{"compound": "pentaborane(9)", "space_group": "I4mm", "method": "HSE06", "calculated bandgap [eV]": 6.9}
{"compound": "Zn₅Se₄S", "space_group": "R3m", "method": "HSE06", "calculated bandgap [eV]": 2.5, "lab value": "ZnS0.2Se0.8 (P63mc): band gap = 2.84 eV (nanostructure, UV-vis absorption edge)"}
{"compound": "TlSr₂IrO₆", "space_group": "P1̄", "method": "r²SCAN", "calculated bandgap [eV]": 0.4}
{"compound": "KZnAsO₄", "space_group": "I4̄", "method": "HSE06", "calculated bandgap [eV]": 5.2}
{"compound": "CuMg2O3", "space_group": "Immm", "method": "r2SCAN+U", "calculated bandgap [eV]": 1.1}
{"compound": "CuBe₂GaS₄", "space_group": "I4̄2m", "method": "HSE06", "calculated bandgap [eV]": 3.4}
{"compound": "Cd₅TeS₄", "space_group": "I4̄m2", "method": "GW (G0W0@HSE06)", "calculated bandgap [eV]": 1.9, "lab value": "CdS0.8Te0.2 (alloy, wurtzite, P63mc): optical gap = 2.0 eV (film, direct allowed transition, optical transmission)"}
{"compound": "Ca4Bi2O", "space_group": "I4/mmm", "method": "HSE06", "calculated bandgap [eV]": 1.4}